DFT results

## zirconium disilicide (ZrSi2) (C2/c)
GGA-PBE results
DOS near E_F (about ±0.4 eV): 0.254 states/eV per atom

## D03 Mg3La
GGA-PBE results
DOS near E_F (about ±0.4 eV): 0.503 states/eV per atom

## LaB6 (Pm-3m), neutral La vacancy, 28-atom cell
GGA-PBEsol results
DOS near E_F (about ±0.4 eV): 0.062 states/eV per atom

## iron palladium (FePd) (P63/mmc), neutral vacancy on the Pd sublattice, supercell size: 36 atoms
r²SCAN results
DOS near E_F (about ±0.4 eV): 0.854 states/eV per atom
spin polarisation of the electronic states near the Fermi level: -68.94 %
net μ_spin per cell: 61.48 μB
largest on-site spin moment: 3.163 μB

## NiAs-type CrTe (P63/mmc)
GGA-PBE results
DOS near E_F (about ±0.4 eV): 0.658 states/eV per atom
spin polarisation of the electronic states near the Fermi level: 34.89 %
largest on-site spin moment: 3.319 μB
experimental value: ordered moment 2.45 μB (NiAs type, for Cr)

## V2CO2, sheet
r²SCAN results
DOS near E_F (about ±0.4 eV): 0.512 states/eV per atom
spin polarisation of the electronic states near the Fermi level: 65.92 %
largest on-site spin moment: 0.975 μB

## 4H-elemental silver
BLYP results
remark: doubtful
DOS near E_F (about ±0.4 eV): 0.281 states/eV per atom

## Co2Cu (P2/m), Cu-site Pd, 8.33% Pd-doped
GGA-PBEsol results
DOS near E_F (about ±0.4 eV): 1.117 states/eV per atom
spin polarisation of the electronic states near the Fermi level: -68.74 %
net μ_spin per cell: 39.85 μB
largest on-site spin moment: 1.701 μB

## ZrTa2Nb3N6 (Amm2)
PW91 results
DOS near E_F (about ±0.4 eV): 0.284 states/eV per atom

## MoSiC2 (P63mc), C-site P (next to 3 Mo and 1 Si), 1-in-16 replacement
r²SCAN results
remark: doubtful: the average over energy may be far from the value at the Fermi level itself, and can even change the other way
DOS near E_F (about ±0.4 eV): 0.412 states/eV per atom

## Hf2Zr2C3N (R3m)
GGA-PBE results
DOS near E_F (about ±0.4 eV): 0.163 states/eV per atom

## IrPdGe (P4/nmm), neutral Pd antisite on the Ir site, supercell size: 24 atoms
GGA-PBE results
DOS near E_F (about ±0.4 eV): 0.584 states/eV per atom

## Ba2PtAuAs2 (P-6m2), neutral Au antisite on the Pt site, supercell size: 24 atoms
PW91 results
DOS near E_F (about ±0.4 eV): 0.259 states/eV per atom

## MgGa3 (P63/mmc)
GGA-PBEsol results
remark: doubtful
DOS near E_F (about ±0.4 eV): 0.416 states/eV per atom

## cobalt metastannate (CoSnO3) (R-3)
LDA results
DOS near E_F (about ±0.4 eV): 0.655 states/eV per atom
spin polarisation of the electronic states near the Fermi level: -98.31 %
largest on-site spin moment: 2.552 μB

## Ti2TaMoSe8 (Pmm2)
rev-vdW-DF2 results
DOS near E_F (about ±0.4 eV): 0.531 states/eV per atom

## Mo6IrAu (Pm-3), Au-site Pt, 1-in-4 replacement
GGA-PBEsol results
remark: doubtful: the average over energy may be far from the value at the Fermi level itself, and can even change the other way
DOS near E_F (about ±0.4 eV): 1.060 states/eV per atom

## Cu2Sb (P4/nmm), Pb substituting for Sb, 25% Pb
r²SCAN results
DOS near E_F (about ±0.4 eV): 0.296 states/eV per atom

## rock-salt CdTe (Fm-3m)
r²SCAN results
remark: doubtful
DOS near E_F (about ±0.4 eV): 0.294 states/eV per atom

## Pt2CdSn (P-6m2), neutral Sn antisite on the Cd site, supercell size: 32 atoms
LAK results
DOS near E_F (about ±0.4 eV): 0.332 states/eV per atom

## Zr2CN (R-3m), Zr-site Nb, 1-in-14 replacement
GGA-PBE results
DOS near E_F (about ±0.4 eV): 0.265 states/eV per atom

## ordered Si3.5Ge0.5C3 (Imm2), Si-site In (site 3 of 4), 14.3% In-doped
PBE+D3 results
DOS near E_F (about ±0.4 eV): 0.076 states/eV per atom

## nickel (Ni) (Fm-3m)
GGA-PBE results
DOS near E_F (about ±0.4 eV): 1.520 states/eV per atom
spin polarisation of the electronic states near the Fermi level: -69.39 %
largest on-site spin moment: 0.698 μB
experimental value: ordered moment 0.62 μB (for Ni, neutron scattering)

## In2GaTe3 (P-3m1), In-site Sn, 25% Sn-doped
PBE+D2 results
DOS near E_F (about ±0.4 eV): 0.406 states/eV per atom